Calculated properties

We ran r2SCAN on the complex formed by an interstitial hydrogen atom and aluminum replacing hafnium (Hᵢ–Al_Hf) in HZO (HfZrO₄) in Pc, #7 (polar orthorhombic phase, Hf and Zr in alternate (001) planes, charge 0, C1 symmetry, atom: the defect's Al, with 6 O and 1 H as neighbours) and found that its highest local vibrational mode (LVM) frequency with only this atom allowed to move is 429 1/cm, its Einstein-oscillator wavenumber ν̃_E for one atom vibrating along its second-stiffest axis in an otherwise rigid lattice is 375 1/cm and its Einstein wavenumber along the softest principal axis (all other atoms fixed) is 355 1/cm.
When one H2S molecule on free-standing monolayer h-BN with a triangular nine-atom hole (six B and three N) whose 9 rim atoms each carry one H (bound by physisorption) is calculated with r2SCAN+rVV10, the closest H(molecule)···B(sheet) contact is 2.78 angstrom, the longest S-H bond length in the molecule is 1.347 Å, the maximum atomic displacement in the sheet is 0.06 angstrom and the total m_spin is 0.00 μB.
We ran DD-PBE0 on HSE06 geometries on Os on Ga's site in InGaZnO4 in P2/m (Ga and Zn ordered in rows, charge +3, spin 1, about Cs symmetry, nucleus: In with 6 O at 2.14 to 2.39 Å, 3.72 Å from the atom with the most spin) and found that its ¹¹⁵In nuclear quadrupole coupling constant is 239 MHz and its Voronoi spin population of the atom is 0.003 electrons.
When the intrinsic stacking fault (ISF) on (111) in iridium (Ir) in Fm3̄m, #225 (normal strain of −3% across the plane (negative = compressive), σ_⊥ held at the resulting value and its work included) is calculated with LDA on r2SCAN geometries (remark: not checked against measurements), the planar fault energy is 400 mJ/m².
We ran r2SCAN on interstitial H in MgO in Fm-3m (charge +1, C3v symmetry, local vibrational mode: the highest of 2, mainly a stretch of O-H) and found that its H→D isotope shift of the defect's harmonic vibrational frequency is -934.6 1/cm, its harmonic H/D frequency ratio with the defect's H replaced by D is 1.371 and its harmonic isotopic shift on replacing ¹⁶O with ¹⁸O at a site 0.97 Å from the defect's H is -12.1 1/cm.
We ran r2SCAN on the complex formed by fluorine replacing oxygen and fluorine replacing oxygen (FO–FO) in α-alumina in R3̄c, #167 (q = 0) (remark: such values missed their lab check) and found that its ΔE_B(O 1s) w.r.t. perfect bulk (initial-state approx., 1 atom, 2.5 Å from defect center) is -0.65 eV, its mean O 1s BE shift vs. defect-free bulk in the initial-state approximation (2 atoms 3.6 Å from the defect centre, lower-valued of 2 groups at this distance) is -0.14 eV, its mean O 1s BE shift vs. defect-free bulk in the initial-state approximation (2 atoms 3.6 Å from the defect centre, higher-valued of 2 groups at this distance) is 0.06 eV, its mean initial-state O 1s binding energy shift of 2 atoms at 3.7 Å from the defect centre, relative to the pristine crystal is -0.04 eV, its ΔE_B(O 1s) w.r.t. perfect bulk (initial-state approx., 1 atom, 4.2 Å from defect center) is -0.17 eV and its ΔE_B(O 1s) w.r.t. perfect bulk (initial-state approx., 1 atom, 4.3 Å from defect center) is -0.17 eV.
We ran harmonic transition-state theory on rev-vdW-DF2 on SiClI₂* dissociation to SiI₂* + Cl* on the CoSi₂(110) surface exposing both Co and Si (remark: this method missed its lab check on barriers) and found that its log10(k_f/s⁻¹) at 200 °C is 8.3, its log10(k_f/s⁻¹) at 300 °C is 9.0 and its log10(k_f/s⁻¹) at 400 °C is 9.6.
We ran TASK on r2SCAN geometries on Si₃Ge (P-4m2) with a substitutional In concentration of 7.5×10²⁰/cm³ (6.25% of Ge lattice sites) (ordered alloy phase, periodic dopants in the neutral charge state, undoped r2SCAN lattice vectors, spin-orbit effects omitted) (remark: not checked against measurements) and found that its E_VBM − E_F (pristine host, rigid bands, equal hole concentration) is 0.318 eV and its D(E_F) for rigid bands of the pure host at matched hole density is 4e+21 per eV per cm³.
When the SiClCH₂CHCH₂* → SiCH₂CHCH₂* + Cl* step on the Si-terminated PtSi(011) slab (axes b < a < c) is calculated with rev-vdW-DF2 (remark: the barrier may be far too high, as the path may not begin at the reactant's lowest pose), the transition-state Si–Cl bond length for the bond being broken is 2.39 angstrom, the magnitude of the TS imaginary frequency with the slab atoms held fixed is 64 1/cm, the Bader charge on the adsorbate in the transition state (net) is -0.95 e and the zero-point energy correction to the forward activation energy is -0.03 eV.
We ran ωB97M-V/SMD//B3LYP-D4 with 12 explicit outer waters on the aqueous equilibrium [Pb(NH3)(H2O)5]²⁺ + NH3 ⇌ [Pb(NH3)2(H2O)2]²⁺ + 3 H2O (remark: this method missed its lab check; the method's mean absolute error on like measurements is 1.8 log units) and found that its log10 of the stability constant at 25 °C is 1.7 and its ΔG°_rxn(25 °C) is -9.8 kJ/mol.
We ran ωB97X-D3(BJ) on gaseous MoCl5(NMe3)⁺ (triplet, in loosely held pieces, cation of: pentachloro(trimethylamine)molybdenum) and found that its ZPVE is 3.477 eV.
When the cubic stacking band of 4 layers on (0001) in beryllium (Be) in P6₃/mmc, #194 (for the two interfaces together) is calculated with RPBE on r2SCAN geometries (remark: not checked against measurements), the planar fault energy is 1093 mJ/m².
We ran optB88-vdW on rev-vdW-DF2 geometries on an ordered monolayer of the carboxylic acid C13H26O2 (R-COOH → RCOO* + ½ H2, R = dodecyl) on clean Ag(111) (5.56 × 10¹⁴ molecules/cm², 2 per cell) (remark: this kind of calculation missed its lab check; such changes were mostly too negative; noisy by about 0.05 eV) and found that its overlayer-induced change in work function ΔW is -0.28 eV.
When the gas-phase oxidative addition Ir(MeCp) + CH3OH → IrH(CH3O)(MeCp) is calculated with ωB97M-V//ωB97X-D3(BJ), the κ_Eckart (singlet path, highest TS, 100 °C) is 1, the κ_Eckart (singlet path, highest TS, 200 °C) is 1, the κ_Eckart (singlet path, highest TS, 300 °C) is 1 and the κ_Eckart (singlet path, highest TS, 400 °C) is 1.
When the reaction Si-H + CH3OH → Si-OCH3 + H2 of one molecule with one Si-H bond in hydrogenated amorphous silicon carbonitride (SiCN:H) with 39% H (modelled as Si36N22C28H54) (lowest found in a search over such bonds) is calculated with r2SCAN+rVV10 (remark: barely checked against measurements; the glass is a bond-switching model; probably about 0.2 eV too low, to judge by coupled cluster on molecules), the saddle-point energy (isolated molecule + pristine glass taken as zero) is 0.87 eV.
We ran RPBE on interstitial C in Al3Ni in Pnma (remark: not checked against measurements) and found that its relative formation energy of C (most stable site = 0) under extreme Al-rich conditions, at which a native defect forms at no energy cost is 0.43 eV, its relative formation energy of C (most stable site = 0) under extreme Ni-rich conditions, at which a native defect forms at no energy cost is 0.00 eV and its defect formation energy relative to the lowest-energy C site, with chemical potentials halfway between their extremes is 0.00 eV.
Experiment gives IrSi (Pnma) a work function of 5.08 eV (photoemission in UHV). When a (111) slab of iridium monosilicide (IrSi) in Pnma, #62 (outer planes as cut: Si/Ir/Si2/Ir at depths of 0.0/0.2/0.3/0.5 Å, axes: 5.6 × 3.3 × 6.3 Å) is calculated with r2SCAN+rVV10//rev-vdW-DF2 (remark: not checked against measurements), the work function is 4.75 eV.
When RuCp2 adsorbed on bare Si(100), with buckled dimers (p(2×2)) (molecularly adsorbed at 0.85 per nm²) is calculated with r2SCAN+rVV10 (remark: partly dissociated, with a bond stretched by over 18%), the d_min(Ru_ads-Si_surf) is 2.40 angstrom, the d_min(C_ads-Si_surf) is 1.91 angstrom, the largest Ru-C bond length change, adsorbed minus free molecule is 0.690 angstrom, the largest change in carbon-carbon bond length on adsorption is 0.102 angstrom and the largest C-H bond length change, adsorbed minus free molecule is 0.024 angstrom.
When the reaction TiF4(g) + 4/3 Si3H8(g) → TiSi2(s) + 2 SiF2(g) + 16/3 H2(g) is calculated with optB88-vdW//rev-vdW-DF2 (remark: this method missed its lab check, putting depositions too far uphill), the reaction energy without zero-point or thermal corrections is 1.64 eV, the reaction free energy ΔG(T = 200 °C, p_i = 1 bar for each gas) is -1.27 eV, the reaction free energy ΔG(T = 300 °C, p_i = 1 bar for each gas) is -1.81 eV and the reaction free energy ΔG(T = 400 °C, p_i = 1 bar for each gas) is -2.36 eV.
We ran r2SCAN+rVV10 on originally adsorbate-free Ge(100) with buckled dimer rows in p(2×2) order, with 1.6 HBr nm⁻² added by adsorption (1.28 nm² supercell) and found that its number of broken back bonds per cell is 0.0.
We ran r2SCAN-D4//ωB97X-D3(BJ) on the gas-phase dissociative ionization e⁻ + TiCl3(NHMe) → TiCl3 + NHMe⁺ (rearranged) + 2 e⁻ (remark: not checked against measurements) and found that its minimum energy thermochemically required for the reaction at 0 K is 9.53 eV.
When the complex formed by a nitrogen vacancy and scandium replacing gallium (VN–ScGa) in wurtzite gallium nitride (μ_tot(q = 0) = 1 μB, μ_tot(q = -1) = 2 μB) is calculated with HSE06 (remark: the spin is unsure), the mass-weighted structural difference ΔQ = (Σ m_i ΔR_i²)^½ between charge states 0 and -1 is 2.17 amu^½ Å and the maximum displacement of any atom between the q = 0 and q = -1 geometries is 0.12 angstrom.
We ran PBE0-D3(BJ)/SMD//B3LYP-D4 on the reaction of HCl with GeF₃–OGe(OH)₃ (model compound for GeO₂) that cleaves the Ge–O linkage in aqueous solution (3 extra explicit H2O, [preassociated etchant] = 1 M, associative alternative to the lowest-energy path found) (remark: this method missed its lab check; rough, as a constrained structure stands in for a saddle) and found that its ΔG‡(25 °C, largest rise from reactants or any earlier minimum) is 22.9 kJ/mol.
When a Ti atom (in C4H13N2OTi; bonded to 2 N and O, and to 2 O of the surface) of the adsorbed product of the step O-Ti(NMe2)3* + H2O → O-Ti(NMe2)2(OH)* + HNMe2 (earlier: Ti(NMe2)4 binds at O-H and loses NMe2 as HNMe2) on hydroxylated anatase TiO₂(001) slab with 4.7 terminally bound OH per nm² of surface (0.78 nm⁻² coverage) is calculated with PBEsol ΔSCF on r2SCAN+rVV10 geometries (remark: its lab check passed, but had no case like this; the real surface's full reconstruction is left out; the product may have lower forms; less sure for a transition metal in a compound), the XPS chemical shift of Ti 2p3/2 from the substrate component is -1.58 eV.